Calculated properties

formula	symmetry	case	method	remark	result	experimental value
Ag$_2$GaInTe$_4$	I$\bar{4}$2m, No. 121	-	HSE06	-	lattice constant a 6.285 Å; lattice constant c 13.15 Å; density 5.823 g/cm³; mean distance to the nearest neighbour 2.710 Å; shortest distance between two atoms 2.654 Å	-
Ga$_2$LaPt	-	thin film exposing the (001) face, with a thickness of about 9 Å, orientation given in the ordered crystal's own axes	PBEsol	-	lattice constant a 4.330 Å; lattice constant b 17.92 Å; mean distance to the nearest neighbour 2.645 Å; height between the outermost atoms 6.624 Å	-
HfTi3N	Amm2	-	r2SCAN	-	density of states within about 0.4 eV of the Fermi level 0.764 states/eV per atom	-
TiTaW2	P4mm	neutral H interstitial, 32-atom cell, from the pure elements	PBEsol	-	formation energy -0.66 eV	-
AlFe$_2$Si	Pm$\bar{3}$m, No. 221	neutral Fe on the Al site (8-fold site), 32-atom simulation cell	TM	-	density of states within about 0.4 eV of the Fermi level 0.762 states/eV per atom; spin polarisation near the Fermi level 1.48 %; net spin moment of the cell 2.566 μB; largest spin moment on one atom 2.209 μB	-
SrPd6In6	C2/m	neutral In vacancy (site 3 of 3), 26-atom cell	r2SCAN	-	density of states within about 0.4 eV of the Fermi level 0.473 states/eV per atom	-
Ga$_2$In$_4$SSe$_5$	P3m1, No. 156	neutral In monovacancy (site 2 of 4), 36-atom simulation cell	LDA	doubtful: the moment doesn't fit the electron count, so bands are partly filled on this k-mesh	calculated widest gap near the Fermi level 0.285 eV; calculated gap between filled and empty levels 0.000 eV	-
In2Al2As3Sb	Pmm2	Se substituting for As (site 3 of 3), 1 in 12	HSE06	-	calculated widest gap near the Fermi level 0.764 eV; calculated gap between filled and empty levels 0.000 eV	-
Ag$_7$Al$_3$	P$\bar{1}$, No. 2	substitutional Pb on the Al site (next to 12 Ag), sublattice concentration 1/9	PBEsol	-	density of states within about 0.4 eV of the Fermi level 0.267 states/eV per atom	-
B20 OsSi	-	-	HSE06	-	volume 13.4 Å³ per atom	volume = 13.22 Å³/atom (diffraction)
SiAsS	-	sheet	PBEsol	-	electron affinity 3.76 eV	-
CaGe$_2$Rh$_2$	P4/nmm, No. 129	(100) facet, slab thickness = 6.3 Å	r2SCAN	-	calculated band gap 0.00 eV	-
Cu$_8$Ir	I4/mmm, No. 139	(100) facet, slab thickness = 7.6 Å	HSE06	-	density of states within about 0.2 eV of the Fermi level 0.204 states/eV per atom	-
PdAl	P213	-	MACE-MPA-0 (machine-learned potential)	-	formation energy -0.92 eV per atom	PdAl (phase not stated): formation enthalpy = -39 kcal/mol, or -0.846 eV/atom (298 K)
Sb$_4$Sn$_3$	P$\bar{4}$3m, No. 215	neutral Sb on the Sn site, 28-atom simulation cell	HSE06	-	calculated gap between filled and empty levels 0.000 eV	-
alpha-N$_5$P$_3$	C2/c, No. 15	substitutional As on the N site (site 2 of 3), sublattice concentration 1/20	HSE06	doubtful	substitution energy 3.57 eV	-
PtPdTeSe3	Pc	(010) surface, 12.0 Å film	HSE06	-	calculated band gap 0.00 eV	-
Ag$_3$F$_7$Pt	Cm, No. 8	neutral F monovacancy (site 2 of 5), 33-atom simulation cell	vdW-DF-C09	-	net spin moment of the cell 1 μB; largest spin moment on one atom 0.363 μB	-
Br$_6$Cs$_2$NaTi	Fm$\bar{3}$m, No. 225	(110) facet, slab thickness = 7.7 Å	PBEsol	-	electron affinity 3.91 eV	-
ordered Hg$_{0.2}$Zn$_{0.8}$S	I$\bar{4}$, No. 82	neutral Zn self-interstitial, 40-atom simulation cell	r2SCAN	-	largest shift of a host atom 1.105 Å	-
Pd7Cu4In	P-1	(001) surface, 13.2 Å film	PBEsol	-	work function 5.03 eV	-
Pb$_3$Th	-	thin film exposing the (111) face, roughly 11 Å in thickness, outermost Pb sites occupied by In	r2SCAN	-	density of states within about 0.2 eV of the Fermi level 0.731 states/eV per atom	-
BGa$_3$In$_4$P$_8$	P2, No. 3	substitutional Pb on the Ga site (site 2 of 3), sublattice concentration 1/6	HSE06	-	calculated widest gap near the Fermi level 0.955 eV; calculated gap between filled and empty levels 0.000 eV	-
Ag$_2$GaSnSr	I4mm, No. 107	neutral Ga on the Ag site, 25-atom supercell, referenced to the pure elements	PBEsol	-	formation energy -0.29 eV	-
FeNiPd$_2$	P4/mmm, No. 123	-	PET-OMat-S (machine-learned potential)	-	volume 13.5 Å³ per atom	-
Cu$_2$SnTe$_3$	Cm, No. 8	-	PBEsol	-	density of states within about 0.4 eV of the Fermi level 0.236 states/eV per atom	-
SrMg6La5	-	(001) film, about 8 Å thick ({110} on the underlying cubic axes), with Lu for the outermost La	WC	-	calculated band gap 0.00 eV	-
ordered Sn$_{0.5}$Ge$_{0.5}$Se	P2$_1$/c, No. 14	atomically thin sheet, 1L nanosheet	r²SCAN+rVV10	-	electron affinity 3.30 eV	-
AuCu$_2$In$_4$	-	thin film exposing the (100) face, with a thickness of about 11 Å, orientation given in the ordered crystal's own axes	r2SCAN	doubtful	density of states within about 0.2 eV of the Fermi level 0.410 states/eV per atom	-
Ti3AgAl4	P2/m	-	PBEsol	-	density of states within about 0.4 eV of the Fermi level 0.727 states/eV per atom; shear modulus (Hill average) 56.30 GPa; Young's modulus (Hill average) 145.7 GPa; Poisson's ratio (Hill average) 0.294	-
Ge$_3$Nb$_4$Ta	I4/mcm, No. 140	-	PBEsol	-	volume 16.3 Å³ per atom	-
AgCu4Sn	F-43m	Pb substituting for Sn, 1 in 4	SevenNet-0 (machine-learned potential)	-	substitution energy 0.49 eV	-